First-principles data

MgCu2SiS2TeSe (Cc) / PET-OMat-S (machine-learned potential) / volume 22.3 Å³ per atom
orthorhombic ordered GaSe0.2S0.8 (Immm) / r²SCAN+SOC / volume 18.3 Å³ per atom
black orthorhombic CsPbI3, biaxial ε∥ = +0.75%, (001) plane / DFT-PBEsol / volume 43.8 Å³ per atom [experimental value: unstrained CsPbI3 (Pnma): volume 47.46 Å³/atom (295 K, diffraction)]
tetragonal NaGaSi (P4/nmm) / DFT (LDA) / volume 20.0 Å³ per atom